Computed values

| compound | symmetry | case | theory | remark | calculated band gap [eV] | measured |
|---|---|---|---|---|---|---|
| LaPt3Sb | I4mm | (100) surface, 12.5 Å film | hybrid DFT (HSE06) | - | 0.00 | - |
| Ba₂CaUO₆ | P2₁/c | - | DFT (LDA) | - | 2.26 | - |
| (100) ScZrTi₂P₂ surface | I4mm | d_slab = 3.7 Å | hybrid DFT (HSE06) | - | 0.00 | - |
| (101) Ca₅PdAg₄ surface | P4/mmm | d_slab = 7.1 Å | DFT (r2SCAN) | - | 0.00 | - |
| ordered GaP₀.₆As₀.₄ | Imm2 | - | HISS | - | 2.34 | GaP0.6As0.4 (alloy, F-43m): band gap 2.1 eV (300 K) |
| AgSbS₂ | Pnma | - | HSEsol+SOC | - | 1.85 | AgSbS2 (miargyrite, monoclinic, Cc): band gap 1.72 eV (powder, diffuse reflectance spectroscopy) |
| (001) NaSO₂ surface | P2/c | d_slab = 14.4 Å | hybrid DFT (HSE06) | - | 0.00 | - |
| (001) Ti₃Cu₂Al₄ surface | C2/m | d_slab = 20.3 Å | hybrid DFT (HSE06) | - | 0.00 | - |
| Sr6Pt2Au | P-31m | (11-20) surface, 7.4 Å film | SOGGA | - | 0.00 | - |
| Ge₂SbTe₂Se | Pm | - | hybrid DFT (HSE06) | - | 0.00 | - |
| (110) Y₂PtAg surface | P4/mmm | d_slab = 5.0 Å | hybrid DFT (HSE06) | - | 0.00 | - |
| PbHfO3 | R-3 | - | HSE12s | - | 3.94 | PbHfO3 (perovskite, Pbam): band gap 3.4 eV (optical measurement) |
| (112̄0) LaIrGe surface | P6₃/mmc | d_slab = 8.5 Å | hybrid DFT (HSE06) | - | 0.00 | bulk LaIrGe (tI12 (LaPtSi), I41md): band gap 0 eV (a metal, no gap) |
| (010) UCuO₄ surface | P2₁/c | d_slab = 9.9 Å | OFR2 | - | 0.00 | - |
| (101̄0) Ti₂TaC₂N surface | P3̄m1 | d_slab = 5.3 Å | N12 | - | 0.00 | - |
| Nb₂MoAl | Ama2 | - | DFT-PBEsol | - | 0.00 | - |
| (101) Sc₃Ir₂Sn surface | P4/mmm | d_slab = 9.0 Å | HISS+SOC | - | 0.00 | - |
| TiW₃N₄ | Imm2 | - | hybrid DFT (HSE06) | - | 0.00 | - |
| (010) Ba₂MgAl₂As₄ surface | C2/m | d_slab = 8.1 Å | HSE12 | - | 0.89 | - |
| CoSeS | P3m1 | sheet, 1 layer | r2SCAN+rVV10 | - | 0.00 | - |
| (0001) TiW₃ surface | R3̄m | d_slab = 5.5 Å | hybrid DFT (HSE06) | - | 0.00 | - |
| (100) BaAgInP₂ surface | C2/m | d_slab = 12.9 Å | HSE12 | - | 1.05 | - |
| Yb₂Sb₄O₈BrCl | I4/mmm | - | DFT-PBEsol | 4f levels left out | 0.00 | - |
| La₂Pt₄AgGa₃ | P4̄m2 | - | DFT (r2SCAN) | - | 0.00 | - |
| (101̄0) SrPd₂In surface | P6₃/mmc | d_slab = 11.9 Å | DFT (LDA) | - | 0.00 | - |
| LaBiO2Te | I4mm | (100) surface, 6.1 Å film | HSE03 | - | 0.56 | - |
| Ni₂PtF₈ | - | slab model of the (001) surface, film thickness ~8 Å, plane indexed on the ordered lattice, H replacing the outermost F atoms | DFT-PBEsol | - | 0.56 | - |
| (110) RuIr₈ surface | I4/mmm | d_slab = 5.7 Å | HISS | - | 0.00 | - |
| Ba2NiZn | R3m | (11-20) surface, 4.3 Å film | DFT (r2SCAN) | - | 0.00 | - |
| (100) ScPt₂Si₂ surface | P4/nmm | d_slab = 7.7 Å | hybrid DFT (HSE06) | - | 0.00 | - |
| (110) Y₂ZnAl surface | Fm3̄m | d_slab = 7.5 Å | r2SCAN+D3(BJ)-ATM+SOC | - | 0.00 | - |
| Li₂BeGe | F4̄3m | - | HSEsol | - | 0.62 | - |